## Cu3Al4 (#160)
r²SCAN results
volume: 13.8 Å³/atom

## NiPSe3 (R-3)
HSE06+D3 results
remark: not the ground state
volume: 22.0 Å³/atom

## CaPbTeS (#123)
r²SCAN results
volume: 29.8 Å³/atom

## NiCu8Ga6 (R-3)
r²SCAN results
volume: 13.7 Å³/atom

## B4C2SeS (#82)
LAK results
volume: 9.5 Å³/atom

## Hf2Zr5TiC4N4 (#12)
GGA-PBEsol results
volume: 11.9 Å³/atom

## Hf2TiRu6Fe3C3 (#12)
r²SCAN results
volume: 12.4 Å³/atom

## NbIr (#11)
GGA-PBEsol results
volume: 15.7 Å³/atom
experimental value: NbIr (P4/mmm): volume 15.67 Å³/atom (diffraction)

## Ba4MgZn3Ge4 (Imm2)
SevenNet-0 (machine-learned potential) results
volume: 29.2 Å³/atom

## LiInMn4Rh6 (I4/mmm)
GGA-PBEsol results
volume: 13.7 Å³/atom

## Pd2Ag2Al (I4/mmm)
EAM (force field) results
remark: doubtful: it relaxed to a cell whose proportions differ from the given one's by over 8%
volume: 15.9 Å³/atom

## LaI3 (#63)
r²SCAN+D3(BJ) results
volume: 39.4 Å³/atom